Simulation summary

rVV10 predicts that orthorhombic InB₂N₃ (space group Fmm2) has a volume of 11 Å³/atom.

DFT (PBEsol) predicts that trigonal W₂NbCrN₄ (space group P3m1) (+2% biaxial strain in the (0001) plane) has a volume of 10 Å³/atom.

r2SCAN meta-GGA gives tetragonal YLuAl₂O₆ (space group I4̄2m) a volume of 10 Å³/atom.

DFT (PBEsol) gives triclinic Sb₄O₅S₅ (space group P1̄) a volume of 22 Å³/atom.

In experiments on CoTi2 (Fd-3m), the volume is 12.70 Å³/atom (diffraction). EAM (force field) predicts that cubic CoTi₂ (space group Fm3̄m) has a volume of 18 Å³/atom.

PET-OMAD-S (machine-learned potential) predicts that tetragonal Hf₂Zr₃O₁₀ (space group I4/mmm) has a volume of 11 Å³/atom.

In experiments on PdTe2 (P-3m1), the volume is 23.90 Å³/atom (113 K, diffraction). TPSS gives CdI2-type palladium ditelluride a volume of 25 Å³/atom.

In the lab, unstrained VN (Fm-3m) shows a volume of 8.77 Å³/atom (diffraction). DFT (PBEsol) predicts that hexagonal vanadium mononitride (space group P6₃/mmc) (-0.5% biaxial strain in the (0001) plane) has a volume of 8 Å³/atom.

As measured, unstrained Si3N4 (P63/m) has a volume of 10.39 Å³/atom (200 K, diffraction). GFN1-xTB (tight binding) predicts that willemite-II silicon nitride (space group I4̄3d) (+1% uniaxial strain along [001]) has a volume of 10 Å³/atom.

Measurements on CuAlO2 (R-3m) find a volume of 10.04 Å³/atom (diffraction). MACE-MPA-0 (machine-learned potential) gives CuAlO2 (space group R3m) a volume of 12 Å³/atom.

PW91 predicts that InGaAlAs3 (space group P3m1) has a volume of 26 Å³/atom.

MACE-MPA-0 (machine-learned potential) gives Ce2CuS4 (space group I4/mmm) a volume of 21 Å³/atom.

r2SCAN meta-GGA predicts that orthorhombic ZrTiSi₂ (space group Pmmm) (at 8 GPa) has a volume of 15 Å³/atom.

PET-OMat-S (machine-learned potential) predicts that tetragonal NbTiCoSi₂ (space group I4̄m2) has a volume of 15 Å³/atom.

PET-OMAD-S (machine-learned potential) gives hexagonal Na₆PBi (space group P6̄m2) (+2.25% biaxial strain in the (0001) plane) a volume of 28 Å³/atom.

r2SCAN+rVV10 gives monoclinic InAlP₂ (space group Cm) a volume of 23 Å³/atom.

DFT-LDA gives CdI2-type hafnium disulphide a volume of 21 Å³/atom.

Experimentally, Ni (Fm-3m) has a volume of 10.94 Å³/atom (diffraction). DFT (PBEsol) gives hcp nickel (space group P6₃/mmc) a volume of 10 Å³/atom.

DFT-LDA gives SnSi4Ge5 (space group I-4) (-1.6% uniaxial strain along [001]) a volume of 22 Å³/atom.

rev-vdW-DF2 gives orthorhombic Cr₄OTe₃Cl₄ (space group Pmm2) a volume of 22 Å³/atom.

As measured, SiC (24-layer polytype, R3m) has a volume of 10.37 Å³/atom (diffraction). GFN1-xTB (tight binding) gives hexagonal silicon carbide (space group P6₃/mmc) a volume of 10 Å³/atom.

DFT (PBEsol) gives tetragonal Sr₃HfMn₂O₉ (space group P4/mmm) (remark: not the ground state) a volume of 12 Å³/atom.

DFT (PBE) predicts that orthorhombic IrSnO₄ (space group Cmmm) (+1% biaxial strain in the (100) plane) has a volume of 12 Å³/atom.

DFT (PBE) predicts that monoclinic Sn₄GeSi₃ (space group Pm) has a volume of 28 Å³/atom.

MACE-MPA-0 (machine-learned potential) gives Ta2W3Ge2Si8 (space group Fmm2) (+2% biaxial strain in the (001) plane) a volume of 15 Å³/atom.

As measured, Pd (Fm-3m) has a volume of 14.75 Å³/atom (diffraction). DFT-LDA gives palladium a volume of 14 Å³/atom.

DFT (PBE) gives monoclinic Ta₂MoVC₄ (space group C2/m) a volume of 10 Å³/atom.

Experiment gives Au (Fm-3m) a volume of 16.88 Å³/atom (293 K, diffraction). MACE-MPA-0 (machine-learned potential) gives gold a volume of 18 Å³/atom.

As measured, unstrained Sr2PdO3 (Immm) has a volume of 15.10 Å³/atom (diffraction). PET-OMat-S (machine-learned potential) predicts that orthorhombic Sr₂PdO₃ (space group Immm) (+3.6% biaxial strain in the (001) plane) has a volume of 16 Å³/atom.

DFT (PBEsol) predicts that trigonal Ga₂NAs (space group P3m1) has a volume of 17 Å³/atom.

Measurements on unstrained PbFCl (P4/nmm) find a volume of 20.40 Å³/atom (diffraction). DFT-LDA gives matlockite PbFCl (-1.5% biaxial strain in the (001) plane) a volume of 19 Å³/atom.

PBE+D3(BJ) predicts that trigonal W₂Se₃Te (space group P3m1) has a volume of 21 Å³/atom.